Simulation summary

zinc-blende GaAs in F-43m; PBEsol; cell volume per atom: 23.0 Å^3/atom; vs lab value: volume 22.59 Å³/atom (diffraction)
Li2Sb2SeS3 in Pm; r2SCAN; cell volume per atom: 22.8 Å^3/atom
ScAgP2S6 in P-31c; PET-MAD-S 1.6+D3(BJ) (machine-learned potential); cell volume per atom: 21.1 Å^3/atom; vs lab value: volume 21.28 Å³/atom (diffraction)
Y2Re4SiGeC2 in Amm2; PW91; cell volume per atom: 16.1 Å^3/atom
pseudocubic CdIn2Se4; r2SCAN; cell volume per atom: 29.2 Å^3/atom
L10 NiFe; PBEsol; cell volume per atom: 10.8 Å^3/atom; vs lab value: volume 11.49 Å³/atom (diffraction)
CaHfO2F2 in R3m; SevenNet-l3i5 (machine-learned potential); cell volume per atom: 12.5 Å^3/atom
CdHg3Te4 in P-43m; LDA; cell volume per atom: 33.1 Å^3/atom